Simulation summary

Calculations on Ba3ZrTi2O9 (barium zirconium titanium oxide) (P-3m1) with MACE-MPA-0 (machine-learned potential) yield a V/N of 13.8 Å^3/atom. Calculations on Co3NiSi8 (cobalt nickel silicide) (C2/m) (-2.4% strain applied along the [001] axis) with r2SCAN+rVV10 yield a V/N of 12.4 Å^3/atom. With DFT-PBE, we obtain for LiMoP2O8 (P21/c) (-1.5% strain applied along the [100] axis) a V/N of 12.4 Å^3/atom. Calculations on PbAl2ZrO6 (lead aluminum zirconium oxide) (P4/mmm) with SevenNet-0+D3(BJ) (machine-learned potential) yield a V/N of 10.3 Å^3/atom. Calculations on B2NP (R3m) (+0.8% biaxial strain in the (11-20) plane) with DFT-PBEsol yield a V/N of 8.8 Å^3/atom. With DFT-PBE, we obtain for orthorhombic ZnSiN2 (Pna21) a V/N of 10.6 Å^3/atom. With DFT-PBE, we obtain for Ge2Si3C5 (R3m) a V/N of 11.2 Å^3/atom. With DFT-PBEsol, we obtain for Ag2InN2I (I-4m2) ((001) biaxial strain, ε = +1%) a V/N of 17.4 Å^3/atom. Calculations on GaAlCO (P63mc) with MACE-MPA-0 (machine-learned potential) yield a V/N of 11.3 Å^3/atom. Calculations on Sn3Ge13 (tin germanide) (P3m1) with DFT-PBE yield a V/N of 26.2 Å^3/atom. With RPBE, we obtain for TiTaO4 (titanium tantalum oxide) (P-4m2) (at 16 gigapascals) a V/N of 9.9 Å^3/atom. With DFT-PBEsol, we obtain for CuZnO2 (copper zinc oxide) (R3m) a V/N of 11.5 Å^3/atom. With rigid-ion Morse (force field), we obtain for SnSiO4 (Pc) (remark: doubtful: it relaxed to a cell whose proportions differ from the given one's by over 8%) a V/N of 16.6 Å^3/atom. Calculations on Sr2GaSbO6 (P4/mmm) with MACE-MPA-0 (machine-learned potential) yield a V/N of 12.9 Å^3/atom. Calculations on NiAs-type CrTe (P63/mmc) with DFT-r2SCAN yield a V/N of 23.7 Å^3/atom. When it is measured, the volume is 21.31 Å³/atom (diffraction). With DFT-r2SCAN, we obtain for L12 TaCo3 (Pm-3m) (at 3 GPa) a V/N of 11.6 Å^3/atom. As measured, TaCo3 (Pm-3m) at ambient pressure has a volume of 12.36 Å³/atom (diffraction). Calculations on WTi3Si4 (Pmm2) (+1% biaxial strain in the (001) plane) with PET-MAD-S 1.6 (machine-learned potential) yield a V/N of 14.7 Å^3/atom. With Tersoff (force field), we obtain for SiO2 (P6222) ((0001) biaxial strain, ε = +3%) a V/N of 14.6 Å^3/atom. As measured, unstrained SiO2 (P6222) has a volume of 13.23 Å³/atom (diffraction). Calculations on GaAlNSb (P3m1) with WC yield a V/N of 18.0 Å^3/atom. Calculations on SnGe3Te4 (C2/m) (+1.6% uniaxial strain along [001]) with DFT-PBEsol yield a V/N of 27.0 Å^3/atom. Calculations on SiWO5 (Pmmm) (at 8 GPa) with DFT (LDA) yield a V/N of 11.0 Å^3/atom. With DFT-PBEsol, we obtain for Zr4Cr3N7 (C2/m) (-3% uniaxial strain along [100]) a V/N of 10.4 Å^3/atom. With Stillinger-Weber (force field), we obtain for cubic ZnS (+2.4% strain applied along the [111] axis) a V/N of 19.9 Å^3/atom. As measured, unstrained ZnS (F-43m) has a volume of 19.78 Å³/atom (diffraction). With rigid-ion Morse (force field), we obtain for MgZn4O5 (magnesium zinc oxide) (Cm) ((100) biaxial strain, ε = +1%) a V/N of 11.8 Å^3/atom. Calculations on Ga3AlAs4 (gallium aluminum arsenide) (Fmm2) with PET-OMat-S+D3(BJ) (machine-learned potential) yield a V/N of 22.9 Å^3/atom. With rev-vdW-DF2, we obtain for BP (P63/mmc) a V/N of 15.8 Å^3/atom. When BP (F-43m) is measured, the volume is 11.77 Å³/atom (diffraction). With DFT (LDA), we obtain for the Co-Al compound CoAl3 (P4/mmm) ((001) biaxial strain, ε = +0.8%) a V/N of 13.6 Å^3/atom. Calculations on Mo6SbTe8 (R-3) with PET-OMAD-S (machine-learned potential) yield a V/N of 24.2 Å^3/atom. Calculations on La2VMoN4 (lanthanum vanadium molybdenum nitride) (P-6m2) ((0001) biaxial strain, ε = +1%) with PET-MAD-S 1.6 (machine-learned potential) (remark: doubtful: the cell isn't fully relaxed) yield a V/N of 12.6 Å^3/atom. With WC, we obtain for NiCu2Zn (P4/mmm) a V/N of 11.4 Å^3/atom. When it is measured, the volume is 12.01 Å³/atom (diffraction). With DFT-PBE, we obtain for rock-salt VC (Fm-3m) a V/N of 9.0 Å^3/atom. Experiment gives it a volume of 9.14 Å³/atom (diffraction). With DFT-PBE, we obtain for α-Pt2Si (+1.5% strain applied along the [001] axis) a V/N of 15.9 Å^3/atom. Measurements on unstrained Pt2Si (I4/mmm) find a volume of 15.49 Å³/atom (diffraction).